Calculated properties

Np2Pt2In in P4/mbm, (100) face, 7.6 Å thick film by LDA (remark: not the ground state) => vacuum work function 3.47 eV
Si3C in Cmcm, (001) surface, 5.0 Å film by HSE06 => electronic density of states near the Fermi level (within about 0.2 eV) 0.308 states/eV per atom
Ir6CoGa5 in Immm by MACE-MPA-0 (machine-learned potential) => Hill shear modulus 51.69 GPa, Hill Young's modulus EH 144.8 GPa, ν (Hill average) 0.401, polycrystalline longitudinal elastic wave velocity vl 4.491 km/s, transverse elastic wave velocity in the polycrystal 1.828 km/s, θD^el 255.8 K
CuSiO3 in P21/m, point defect Re_Cu, substituted fraction x = 1/6 by LDA (remark: not the ground state; doubtful: the moment doesn't fit the electron count, so bands are partly filled on this k-mesh) => calculated widest band gap in the vicinity of the Fermi level 0.861 eV, calculated HOMO-LUMO energy gap ΔEHL 0.000 eV; vs expt.: undoped CuSiO3 (dehydrated dioptase, R-3): band gap 3.52 eV (powder, 300 K, UV-VIS reflectance)
TaMn2Ge in Fm-3m by r2SCAN => volume 14.5 Å^3/atom
CoPd2 in I4/mmm, (001) face, 22.2 Å thick film by PBEsol => calculated band gap 0.00 eV
Ca2Pt3PdAl4 in P-4m2, neutral point defect V_Pt (5-fold site), 30-site supercell by PBEsol => electronic density of states near the Fermi level (within about 0.4 eV) 0.510 states/eV per atom
BeZn2CdSeTe3 in Cm by PBEsol => electron band mass 0.14 m0
EuIr2Si2 in I4/mmm by PBEsol+U => electronic density of states near the Fermi level (within about 0.2 eV) 0.333 states/eV per atom, spin polarization near EF 11.78 %, largest atomic spin magnetic moment 6.667 μB
TaAlSi in P3212, (0001) face, 13.5 Å thick film by MS-B86bl => γ_surf 2.08 J/m2
YPd5Sn in P4/mmm, neutral point defect V_Pd (12-fold site), 28-atom supercell, elemental reference states by HSE06 (remark: doubtful: it includes the strain energy of another functional's geometry) => energy of formation 2.05 eV
Sr3Al2MoO9 in P-3m1 by HSE06 => calculated widest band gap in the vicinity of the Fermi level 2.634 eV, calculated HOMO-LUMO energy gap ΔEHL 2.634 eV